First-principles data

Crystal & Symmetry & Case & Method & Remark & Result & measured \\
\hline
hexagonal Mo3Te8W & P-6m2, hexagonal & - & HSE06 & - & calculated bandgap energy 1.13 eV & - \\
triclinic NbO8TaV2 & P-1, triclinic & ferromagnetic configuration & r²SCAN & - & largest single-site spin moment (m_max) 1.809 μB & - \\
monoclinic B5GaN4P2 & Cm, monoclinic & under 0.5 GPa pressure & PET-OMAD-S+D3(BJ) (machine-learned potential) & - & volume 11.9 Å³/atom & - \\
tetragonal BiGaGeTe4 & I-4m2, tetragonal & - & PET-OMat-S (machine-learned potential) & without LO-TO splitting & ω_max(Γ) 184 cm⁻¹ & - \\
cubic GaP4Y3 & Pm-3m, cubic & - & r²SCAN & doubtful & average DOS within approximately ±0.2 eV of the Fermi level 0.226 states/eV per atom & - \\
trigonal Hf2Pt3Se10 & P-3m1, trigonal & at the lattice parameters of Ti2Pt3Se10 & PBE+D3(BJ) & - & mean nearest-neighbour distance 2.559 angstrom; average of the 6 shortest interatomic distances from the Hf site 2.654 angstrom & - \\
Al3BN4 & Cmc21 & - & r²SCAN & - & static dielectric constant κ 9.3 & - \\
zincblende SeZn & F-43m, cubic & (111) biaxial strain, ε = +3% & PBE & - & volume 24.6 Å³/atom & unstrained SeZn (F-43m): volume = 22.76 Å³/atom (diffraction) \\
rhombohedral CoFe3 & R-3m, rhombohedral & - & PBE & - & volume 10.8 Å³/atom & - \\
wurtzite SZn & - & (11-20) biaxial strain, ε = -3.6% & PBE & - & minimum optical phonon frequency ω_min at the Γ point (imaginary modes negative) 59.46 cm⁻¹; average high-frequency dielectric constant 5.873; long-wavelength index of refraction (isotropic average) 2.423 & unstrained SZn (F-43m): refractive index = 2.26 (infrared ATR crystal); unstrained SZn (sphalerite, F-43m): electronic permittivity = 5.2 \\
hexagonal Na2O4Os & P-62m, hexagonal & (0001) biaxial strain, ε = -3.6% & HSE06@PBE & - & calculated minimum direct energy gap 1.842 eV & - \\
cubic AgBiLi2 & Fm-3m, cubic & - & LDA & - & enthalpy of formation -0.38 eV atom⁻¹ & - \\
InSbSe2Te & - & 2D sheet, biaxial strain ε_∥ = +0.5% & HSE06@PBE & doubtful & EA 4.75 eV & - \\
orthorhombic AuMn3Zn2 & Cmmm, orthorhombic & - & PBEsol & - & average DOS within approximately ±0.2 eV of the Fermi level 0.857 states/eV per atom; spin polarization P close to the Fermi level -56.74 %; largest single-site spin moment (m_max) 3.173 μB & - \\
zincblende CdS & F-43m, cubic & under 1 GPa pressure & PBE & without LO-TO splitting & ω_max(Γ) 225 cm⁻¹ & CdS (F-43m): highest zone-centre phonon = 246 cm⁻¹ (film, 4.1 nm, 100 K, in situ resonant Raman) \\
hexagonal Rb2Te & P6_3/mmc, hexagonal & under 1.5 GPa pressure & SCAN & - & electron effective mass m* 0.27 m_0 & - \\